{"formula": "Pd3Au2Ag", "sg": "Amm2, No. 38", "xc": "EAM (force field)", "V/N [Å3/atom]": 15.8}
{"formula": "orthorhombic nickel monogermanide", "xc": "DFT-LDA", "V/N [Å3/atom]": 12.8, "experiment": "volume 13.40 Å³/atom (diffraction)"}
{"formula": "monoclinic zirconium(IV) oxide", "sg": "P2_1/c, No. 14", "xc": "GGA-PBEsol", "V/N [Å3/atom]": 11.6, "experiment": "volume 11.74 Å³/atom (diffraction)"}
{"formula": "LuGa3", "sg": "Pm-3m", "xc": "MACE-MPA-0 (machine-learned potential)", "V/N [Å3/atom]": 18.6, "experiment": "volume 18.11 Å³/atom (diffraction)"}
{"formula": "Ga5PAs4", "sg": "R3m, No. 160", "xc": "GGA-PBE", "V/N [Å3/atom]": 23.1}
{"formula": "SnGe", "sg": "F-43m, No. 216", "xc": "GFN1-xTB (tight binding)", "V/N [Å3/atom]": 28.3}
{"formula": "Li10PNCl4", "sg": "Pm, No. 6", "xc": "GGA-PBE", "V/N [Å3/atom]": 16.2}
{"formula": "AlGaPAs", "sg": "R3m", "xc": "PBE+D3(BJ)", "V/N [Å3/atom]": 21.7}